Task: estimate the SevenNet-l3i5 (machine-learned potential) result for VCrPt4 in Pmmm (+3% uniaxial strain along [010], other dimensions held) (remark: without LO-TO splitting).
Answer: maximum zone-center phonon frequency (no LO-TO splitting) 215 cm-1

Q: What does PET-OMAD-S (machine-learned potential) give for trigonal Ba$_2$SrAs$_2$ in P$\bar{3}$m1, no. 164 (biaxial ε$_∥$ = -0.75%, (0001) plane) (remark: without LO-TO splitting)?
A: The maximum zone-center phonon frequency (no LO-TO splitting) is 148 cm-1.

Q: What does PBEsol give for cubic TiAl$_3$ in Pm$\bar{3}$m, no. 221 (constrained to the TiRu$_3$ lattice) (remark: without LO-TO splitting)?
A: The maximum zone-center phonon frequency (no LO-TO splitting) is 423 cm-1.

Task: estimate the PBEsol result for rhombohedral HfSeH$_2$ in R3m, no. 160 (remark: without LO-TO splitting).
Answer: maximum zone-center phonon frequency (no LO-TO splitting) 1413 cm-1

Task: estimate the PBEsol result for tetragonal BeZn$_3$Te$_4$ in P$\bar{4}$m2, no. 115 ((100)-plane biaxial strain: +2.4%, cell clamped out of plane) (remark: without LO-TO splitting).
Answer: maximum zone-center phonon frequency (no LO-TO splitting) 439 cm-1

Q: What does HSE03 give for hexagonal AgCuS in P6$_3$/mmc, no. 194 (remark: without LO-TO splitting)?
A: The maximum zone-center phonon frequency (no LO-TO splitting) is 222 cm-1.

Q: What does r²SCAN give for tetragonal HfRuTiSi$_2$ in I$\bar{4}$m2, no. 119 (remark: without LO-TO splitting)?
A: The maximum zone-center phonon frequency (no LO-TO splitting) is 537 cm-1.

Task: estimate the HSE06+D3(BJ) result for rhombohedral In$_2$HfN$_2$ in R$\bar{3}$m, no. 166 (remark: without LO-TO splitting).
Answer: maximum zone-center phonon frequency (no LO-TO splitting) 611 cm-1

Q: What does r²SCAN give for monoclinic Ni$_2$Ag$_5$ in C2/m, no. 12 (remark: without LO-TO splitting)?
A: The maximum zone-center phonon frequency (no LO-TO splitting) is 195 cm-1.

Q: What does PBEsol give for TiMoSi2C4 in P3m1 (at 8 GPa) (remark: without LO-TO splitting)?
A: The maximum zone-center phonon frequency (no LO-TO splitting) is 797 cm-1.

Task: estimate the optB86b-vdW result for wurtzite CdS in P63mc (-1.5% uniaxial strain along [1-100]) (remark: without LO-TO splitting).
Answer: maximum zone-center phonon frequency (no LO-TO splitting) 292 cm-1
As measured, CdS (F-43m) has a highest zone-centre phonon of 246 cm⁻¹ (film, 4.1 nm, 100 K, in situ resonant Raman).

Task: estimate the r²SCAN result for tetragonal Ga$_2$AlNAs$_2$ in I$\bar{4}$m2, no. 119 (under an applied pressure of 5 GPa) (remark: without LO-TO splitting).
Answer: maximum zone-center phonon frequency (no LO-TO splitting) 497 cm-1

Task: estimate the r²SCAN result for orthorhombic Nb$_5$Fe in Cmmm, no. 65 (remark: without LO-TO splitting).
Answer: maximum zone-center phonon frequency (no LO-TO splitting) 236 cm-1

Task: estimate the PBEsol result for rhombohedral Na$_2$RbRhCl$_6$ in R3, no. 146 (remark: without LO-TO splitting).
Answer: maximum zone-center phonon frequency (no LO-TO splitting) 319 cm-1

Q: What does PBEsol give for trigonal PbSi$_2$Ge$_3$ in P3m1, no. 156 (constrained to the SnSi$_2$Ge$_3$ lattice) (remark: without LO-TO splitting)?
A: The maximum zone-center phonon frequency (no LO-TO splitting) is 382 cm-1.

Task: estimate the HSE06 result for SnSi3Ge6 in Cm (at 8 GPa) (remark: without LO-TO splitting).
Answer: maximum zone-center phonon frequency (no LO-TO splitting) 449 cm-1